Simulation summary

In experiments on NaNiF3 (Cmcm), the volume is 11.26 Å³/atom (293 K, diffraction). Within r2SCAN, CaIrO3-type sodium nickel fluoride is found to have a volume of 11.0 Å³/atom.

rhombohedral Zn4As2Se (space group R3m) was studied in r2SCAN+rVV10, where its volume equals 20.7 Å³/atom.

orthorhombic Hf2CuSi3 (space group Amm2) was studied in r2SCAN, where its volume equals 15.7 Å³/atom.

Within r2SCAN, Pt2IrO6 (space group C2/m) is found to have a volume of 11.1 Å³/atom.

Within HSE06, rhombohedral BaLaGaTcO6 (space group R3) is found to have a volume of 12.4 Å³/atom.

orthorhombic NiPd2O3 (space group Pmm2) was studied in r2SCAN+U, where its volume equals 11.6 Å³/atom.

monoclinic NiAuO2(NO3) (space group P21/c) was studied in r2SCAN+rVV10, where its volume equals 11.1 Å³/atom.

Within r2SCAN+rVV10, cubic TlGaSn7 (space group P-43m) is found to have a volume of 32.6 Å³/atom.

Within r2SCAN, CmCoGa (space group P-62m) is found to have a volume of 18.1 Å³/atom.

Within r2SCAN, orthorhombic Ba3La2Sb4 (space group P212121) is found to have a volume of 38.3 Å³/atom.

Within r2SCAN+rVV10, orthorhombic BaMn2Te2S (space group Pmmn) is found to have a volume of 30.9 Å³/atom.

RhSCl (space group F-43m) was studied in r2SCAN, where its volume equals 21.1 Å³/atom.

tetragonal Zn4P2S (space group P42/nmc) was studied in r2SCAN+rVV10, where its volume equals 18.3 Å³/atom.

Within r2SCAN+rVV10, NbS4 (space group P-1) is found to have a volume of 23.7 Å³/atom.

Within r2SCAN, tetragonal Sc2In2N3 (space group P-4m2) is found to have a volume of 14.6 Å³/atom.

Within r2SCAN, monoclinic RuSi3 (space group P21) is found to have a volume of 16.2 Å³/atom.